[HSE06@PBE] monoclinic ZrWO5 (space group Pm, monoclinic), (100)-plane biaxial strain: -1.5%: theoretical VBM–CBM gap = 2.89 eV
[DFT (PBEsol)] Ta2Nb4CN2 (space group C2), +1% uniaxial strain along [001], other dimensions held: DOS within ~0.2 eV of E_F = 0.325 states/eV per atom, E_strain = 1.943 meV atom⁻¹, uniaxial tensile stress (negative in compression) = 4.523 GPa
[MACE-MPA-0 (machine-learned potential)] cubic Hf3NbO8 (space group Pm-3m, cubic): V/N = 10.8 Å3/atom
[DFT (PBEsol)] monoclinic LuSbP (space group C2, monoclinic): V/N = 21.9 Å3/atom
[AM05] cubic barium metatitanate, Pmmm initial structure (remark: doubtful: it includes the strain energy of another functional's geometry): energy difference ΔE with respect to the Pm-3m phase = 0.04 meV atom⁻¹
[DFT (PBEsol)] Cu2PbO2 (space group C2/c): electron band mass = 0.39 m₀
[DFT (PBE)] rhombohedral elemental antimony, (0001)-plane biaxial strain: -2.4% (remark: doubtful: the k-mesh, or the interpolation on it, may be too coarse): DOS within ~0.2 eV of E_F = 0.184 states/eV per atom
[GW (G0W0 from PBE)] trigonal InScO3 (space group P3m1, trigonal): theoretical lowest direct bandgap = 3.336 eV
[DFT (PBE)] hexagonal TaNbCN (space group P-6m2, hexagonal), (0001)-plane biaxial strain: -1%: DOS within ~0.2 eV of E_F = 0.474 states/eV per atom
[DFT-LDA] cubic CsKMoF6 (space group F-43m, cubic), +2.4% strain applied along the [111] axis: DOS within ~0.2 eV of E_F = 0.815 states/eV per atom, degree of spin polarisation around E_F = 100 %, maximum spin magnetic moment on a single atom = 1.601 μB, E_strain = 0.303 meV atom⁻¹, uniaxial tensile stress (negative in compression) = 0.392 GPa
[DFT (PBE)] Ni (space group Fm-3m): Debye characteristic temperature from elastic data = 484.9 K [experimental value: Debye temperature 375 K (coarse-grained)]
[DFT (PBEsol)] rock-salt silver monochloride: mean high-frequency relative permittivity = 5.529, zero-frequency electronic refractive index (directional average) = 2.351, Δn (n_e − n_o) = 0.000 [experimental value: electronic permittivity 4.04 (square of refractive index), refractive index 2.071 (at 589.3 nm)]
[DFT (PBE)] CoNb2O6 (space group P42/mnm): net spin moment = 0.33 μB/atom
[PET-MAD-S 1.6 (machine-learned potential)] orthorhombic HfTi4CN4 (space group Imm2, orthorhombic): lowest q = 0 optical phonon frequency ν_opt (minus sign if imaginary) = 132.9 1/cm
[DFT (PBEsol)] AgO (space group I41/a): V/N = 13.3 Å3/atom [experimental value: volume 13.31 Å³/atom (diffraction)]
[DFT (PBE)] orthorhombic HfVSi4 (space group Amm2, orthorhombic), P = 20 GPa: DOS within ~0.2 eV of E_F = 0.505 states/eV per atom
[DFT-LDA] trigonal ordered ZnS0.5Se0.5 (space group P3m1, trigonal), P = 2 GPa: lowest q = 0 optical phonon frequency ν_opt (minus sign if imaginary) = 31.09 1/cm
[PW91] Sr2ScReO6 (space group Fm-3m) (remark: doubtful): degree of spin polarisation around E_F = 28.08 %, maximum spin magnetic moment on a single atom = 0.406 μB
[PET-MAD-S 1.6 (machine-learned potential)] PbSiGe2 (space group P-4m2), -0.5% biaxial strain in the (001) plane: E_strain = 0.374 meV atom⁻¹, half-trace of the in-plane stress tensor (compression negative) = -0.459 GPa
[DFT (PBE)] Hf2VN3 (space group I4/mmm), on the lattice of Hf2ZrN3: degree of spin polarisation around E_F = 33.63 %, maximum spin magnetic moment on a single atom = 1.545 μB
[r2SCAN meta-GGA] trigonal SrBiSbO6 (space group P312, trigonal), P = 20 GPa (remark: without LO-TO splitting): highest optical phonon frequency at Γ = 729 1/cm
[DFT-LDA] Hf2WVO8 (space group Cmmm), +1% biaxial strain in the (100) plane: theoretical VBM–CBM gap = 0.00 eV
[r2SCAN meta-GGA] NaTl-type LiCd (space group Fd-3m): heat of formation = -0.27 eV per atom
[DFT-LDA] monoclinic Au3CuSn4 (space group C2/m, monoclinic), (001)-plane biaxial strain: -2%: theoretical VBM–CBM gap = 0.00 eV
[HSE06 hybrid DFT] ilmenite-type MnNiO3 (remark: not the ground state): maximum spin magnetic moment on a single atom = 3.129 μB [experimental value: ordered moment 2.2 μB (for Mn, neutron diffraction)]
[PBE+D3(BJ)] triclinic BiPF10 (space group P-1, triclinic): heat of formation = -2.11 eV per atom
[AM05] cubic TlMnLaMoO6 (space group F-43m, cubic): net spin moment = 0.36 μB/atom
[PW91] cubic Sr3Cd (space group Fm-3m, cubic) (remark: without LO-TO splitting): highest optical phonon frequency at Γ = 119 1/cm
[DFT (PBE)] orthorhombic HfTaSi (space group Amm2, orthorhombic), -1.5% strain applied along the [010] axis: DOS within ~0.2 eV of E_F = 0.698 states/eV per atom, E_strain = 1.286 meV atom⁻¹, uniaxial tensile stress (negative in compression) = -1.717 GPa
[MACE-MPA-0 (machine-learned potential)] rhombohedral Pd2Fe3 (space group R-3m, rhombohedral): V/N = 13.8 Å3/atom
[r2SCAN meta-GGA] tetragonal TiWO5 (space group I4mm, tetragonal): V/N = 17.4 Å3/atom
[DFT (PBE)] hexagonal VTaC2 (space group P-6, hexagonal), (11-20)-plane biaxial strain: -1.2%: V/N = 10.9 Å3/atom